In the lab, CuAl (C2/m) shows a volume of 14.03 Å³/atom (diffraction). We ran r²SCAN on cubic CuAl [Pm-3m] and found that its volume is 12.9 Å³ per atom. Experiment gives FeTa2O6 (P42/mnm) a volume of 11.58 Å³/atom (diffraction). We ran r2SCAN+rVV10 on tetragonal FeTa2O6 [P42/mnm] and found that its volume is 11.4 Å³ per atom.